Simulation summary

MgCs₂I₂Br₂ (space group I4/mmm) by HSE06 -> calculated band gap 3.97 eV
NiLuP (space group P6₃/mmc) by r2SCAN -> band centre from the Fermi level (filled shells, P 3p) -4.20 eV
CaCuGa5 (space group P4/mmm) by r2SCAN -> calculated band gap 0.00 eV
Bi₄SrBa (space group Pm) by r2SCAN+rVV10 -> shear modulus 18.4 GPa, Young's modulus 46.5 GPa, Poisson ratio 0.26, density 8.23 g/cm³, hydrostatic bulk modulus 31.9 GPa, universal anisotropy index 0.39
CuZr₂ (space group C2/m) by r2SCAN -> width of hyperbolic range 0.00 eV, mean interband ε2 from 800 to 2500 nm 46
In₃Rh₄Nb (space group I4/mmm) by r2SCAN -> bulk modulus 183 GPa
AlNi₄Ce (space group Cmmm) by r2SCAN -> site moments (Ce) 0.34 μB
Mo₃YB₇ (space group Pnma) by r2SCAN -> volume 10.0 Å³ per atom [measured: volume = 9.98 Å³/atom (diffraction)]
Cu₃AsSe₃S (space group Cm) by r2SCAN -> bulk modulus 71 GPa
Al₆Mg₂Y (space group P6/mmm) by r2SCAN -> absorption of a small sphere in water (400 to 700 nm) 8.6 μm²/μm³, absorption of a small sphere in water (700 to 1350 nm) 3.4 μm²/μm³
RuSr₂Na₃O₆ (space group C2/m) by r2SCAN -> hole mass (at 12° from a) 3.2 m_e, hole mass (at 12° from the normal to the ab plane) 9.2 m_e
Ga₅CuPtLa (space group Imm2) by r2SCAN -> field gradient Vzz (La) 9.23 ×10²¹ V/m², field gradient's asymmetry (La) 0.29, quadrupole coupling size (La) 46.0 MHz, highest NQR line (La) 9.76 MHz, field gradient Vzz (Cu) 1.93 ×10²¹ V/m², field gradient's asymmetry (Cu) 0.09